DFT results

Pt3TeSSe4 (Cm), (010) surface, 5.7 Å film; DFT (r2SCAN); N(E) within ~0.2 eV of E$_F$: 0.434 states/eV per atom
HfOTe (11-20) surface (P3m1), 7.1 Å slab; DFT (r2SCAN) (remark: doubtful: it includes the strain energy of another functional's geometry); surface formation energy: 0.24 J m⁻²
Si (C2/m); HSE06@PBE; calculated direct gap E$_g$,dir: 1.084 eV; vs experiment: Si (Fd-3m): smallest direct gap 3.48 eV
SnGeSiN$_4$ (Pm); DFT (PBEsol); calculated widest gap in the density of states around E$_F$: 1.589 eV; calculated HOMO-LUMO gap: 1.589 eV
Ti$_2$Sn (P6$_3$/mmc), In dopant on a Sn site (InSn), 25% In-doped; DFT (PBEsol); N(E) within ~0.4 eV of E$_F$: 0.942 states/eV per atom
Ga4Al2P5N (C2), neutral Ga vacancy (next to 4 P), 36-atom cell, from the pure elements; DFT (r2SCAN); formation energy E$_f$: 4.55 eV
W3S4Se2 (Cm), sheet, 1 layer; RPBE (remark: doubtful); ionization potential: 5.77 eV
HgSO$_4$, Al dopant on a Hg site (AlHg) in a sheet, site fraction 1/4; HSE06@PBE; calculated widest gap in the density of states around E$_F$: 2.349 eV; calculated HOMO-LUMO gap: 1.511 eV; net spin magnetization integrated over the cell: 1 μB; largest single-site spin moment (m$_{max}$): 0.404 μB
AuAl, thin film exposing the (001) face, around 12 angstroms thick, outermost aluminum swapped out for tin; DFT (PBEsol); N(E) within ~0.2 eV of E$_F$: 0.376 states/eV per atom
GeSi$_2$O$_6$ (C2), Ga dopant on a Si site (GaSi), 25% Ga-doped; SCAN; net spin magnetization integrated over the cell: 1 μB; largest single-site spin moment (m$_{max}$): 0.222 μB
P$_2$Te$_3$ (010) surface (Pnma), 5.8 Å slab; DFT (LDA) (remark: doubtful: it includes the strain energy of another functional's geometry); surface formation energy: 0.45 J m⁻²
CdHgSTe (P3m1), neutral Hg vacancy (VHg), 36-site supercell, all Δμ = 0 relative to the elemental phases; PBE+D3(BJ) (remark: doubtful: it includes the strain energy of another functional's geometry); formation energy E$_f$: 1.94 eV
face-centered cubic Pd; DFT (PBEsol); orientationally averaged ρλ figure of merit: 4.084 10⁻¹⁶ Ω m²; Poisson's ratio (Hill): 0.385; longitudinal sound speed in the polycrystalline material: 4.741 km s⁻¹; polycrystalline transverse sound velocity: 2.053 km s⁻¹; elastic-constant Debye temperature T$_D$: 283.0 K; vs experiment: Poisson's ratio 0.39 (fcc, 298 K, annealed), longitudinal speed of sound 4540 m/s (fcc, 293 K), transverse speed of sound 1900 m/s (fcc), Debye temperature 275 K (from elastic constants, elastic constants extrapolated to 0 K)
SnPbSTe (11-20) surface (R3m), 8.8 Å slab; MACE-MPA-0 (machine-learned potential); surface formation energy: 0.16 J m⁻²
InPb (11-20) surface (R-3m), 10.5 Å slab; DFT (PBE); average distance from each atom to its closest neighbor: 3.326 Å; slab thickness d between the centres of the outermost atoms: 8.440 Å; separation of the closest pair of atoms: 3.298 Å
AgCuAl3 (P3m1), (11-20) surface, 8.4 Å film; DFT (PBE); WF: 4.26 eV
SnGeO$_4$ (100) surface (P-42$_1$m), 9.2 Å slab; revTPSS; electron affinity: 6.07 eV
MgZn$_3$O$_4$ (010) surface (Cm), 4.9 Å slab; HSE06@PBE; calculated energy gap: 3.56 eV; vs experiment: Mg0.25Zn0.75O (alloy, wurtzite, P63mc): band gap 3.8 eV (film, 300 K, optical absorption)
W$_2$Ag (11-20) surface (P-3m1), 11.6 Å slab; DFT (LDA); WF: 4.98 eV
AlIn$_5$As$_6$ (010) surface (Cm), 12.7 Å slab; DFT (PBEsol); electron affinity: 4.21 eV
CaHfO2Te (I4mm); MACE-MPA-0+D3(BJ) (machine-learned potential); volume per atom: 16.5 A^3/atom
Mg4CdS5 (Cm), neutral S vacancy (site 3 of 5), 30-atom cell, from the pure elements; PET-OMat-S (machine-learned potential); formation energy E$_f$: 4.34 eV
LaOI (P4/nmm); r2SCAN+D3(BJ); G$_{VRH}$: 22.46 GPa; Hill-averaged Young's modulus: 54.32 GPa; elastic stiffness coefficient c$_{11}$: 108.3 GPa; elastic stiffness coefficient c$_{12}$: 26.19 GPa; elastic stiffness coefficient c$_{13}$: 15.85 GPa; elastic stiffness coefficient c$_{33}$: 23.77 GPa
Mg2Pb (Fm-3m), Al substituting for Pb, 6.25% Al; DFT (r2SCAN); a-axis length: 6.814 Å; average of the 8 shortest interatomic distances from the doping site: 2.837 Å; volumetric strain based on volume per atom: -0.408 %
pyrite-type NiAs$_2$ (Pa-3), neutral Ni vacancy (VNi), 24-atom simulation cell, As-rich chemical potentials; DFT (r2SCAN) (remark: doubtful: it includes the strain energy of another functional's geometry); formation energy E$_f$: 2.48 eV
face-centered tetragonal In; DFT (PBEsol); N(E) within ~0.2 eV of E$_F$: 0.425 states/eV per atom; Fermi-surface average of v$_F$: 15.51 10⁵ m/s
β-brass (CuZn) (Pm-3m), (110) surface, 8.4 Å film; DFT (LDA); WF: 4.60 eV
Na$_2$LiNi$_3$O$_6$ (001) surface (P-1), 18.6 Å slab; DFT (PBEsol); surface formation energy: 0.54 J m⁻²
SnSSe (P3m1); PBE+D3; volume per atom: 25.1 A^3/atom
Mo$_2$SeS$_3$, two-dimensional (2D) nanosheet; PBE+rVV10L; ionization potential: 5.74 eV
TaAs (I41md), (100) surface, 5.2 Å film; DFT (PBE); surface formation energy: 2.28 J m⁻²
CdHgZnSe3 (P3m1), (11-20) surface, 6.4 Å film; DFT (PBE); average distance from each atom to its closest neighbor: 2.542 Å; slab thickness d between the centres of the outermost atoms: 4.787 Å; separation of the closest pair of atoms: 2.423 Å